CuSbTe2 (P-4m2) by LDA → calculated band gap 0.00 eV
cubic TiC, at 7.5 GPa by MACE-MPA-0 (machine-learned potential) → volume 9.9 Å³/atom [expt.: TiC (Fm-3m) at ambient pressure: volume = 10.13 Å³/atom (diffraction)]
Sn₃GeSi₂N₈ (Pm, #6), ε_biax = +1.5% in the (001) plane by PBE → longest distance from Sn to its first shell of neighbours 2.097 Å, strain normal to the (001) plane -1.230 %
Ba₂ZrSnO₆ (P4/mmm, #123), P4/mmm ordering, 67% unlike pairs by PW91 (remark: doubtful: it includes the strain energy of another functional's geometry) → energy relative to the I4/m order 7.989 meV/atom